Simulation summary

TlNbF6 (space group R-3) by r2SCAN+rVV10 -> energy of formation -3.07 eV/atom
Li3MnCr2O6 (space group P-1), element: O, face: (0 0 1) by DFT-r2SCAN -> energy of a vacancy of O in a face 4.99 eV
AgAu$_5$Si(113) (space group P4/mmm) by DFT-r2SCAN -> surface energy 0.89 J/m2
Hf$_6$CO (space group P-31c) by DFT-r2SCAN -> volume 17.6 Å³/atom
La$_3$Sn$_4$(021) (space group Cmcm) by DFT-PBEsol -> surface energy 0.85 J/m2
Hf4C3P (space group R-3m), (01-18) surface by DFT-r2SCAN -> work function 3.65 eV
ZnGaAlSe4 (space group I-4) by DFT-r2SCAN -> bulk modulus 44 GPa
diindium tritelluride (space group P-3m1) by r2SCAN+rVV10 -> bulk modulus 30 GPa
carlfriesite (CaTe$_3$O$_8$) by DFT-HSE06 -> calculated least direct gap 3.78 eV, calculated band gap with spin-orbit coupling 3.63 eV
cerium iron silicide (CeFe2Si2) (space group I4/mmm, #139), (001)-oriented surface by DFT-r2SCAN -> surface energy 1.85 J/m2
Ca$_3$Ti$_8$SnF$_{40}$ (space group Cm) by PBE0 -> calculated band gap 4.88 eV
Ho3ScO6 (space group R-3) by DFT-HSE06 (remark: without spin-orbit coupling) -> complexity factor of the electrons in HSE06 1, electron mass in HSE06, in the lightest direction 0.45 mₑ, electron mass in HSE06, in the heaviest direction 0.51 mₑ, least vertical distance from the electrons' band to the next, near its edge, in HSE06 0.46 eV, assured complexity factor of the electrons in HSE06 1, assured density-of-states mass of the electrons in HSE06 0.48 mₑ
bismuth orthoborate (space group P2$_1$/c) by DFT-HSE06 -> calculated least direct gap 4.48 eV, calculated band gap with spin-orbit coupling 3.90 eV
Mg2ZnO3 (space group Cmc21), (110) surface by the study of adsorption in HSE06 (starting from r2SCAN's structures) (remark: at this coverage) -> adsorption energy of H by HSE06 0.797 eV
Heusler GdPd$_2$In by DFT-r2SCAN -> volume 19.6 Å³/atom; vs experiment: volume 19.27 Å³/atom (diffraction)
NaTa$_4$O$_8$ (space group Cm), neutral oxygen vacancy (VO) by DFT-r2SCAN -> change of the net moment by a vacancy 0.00 μB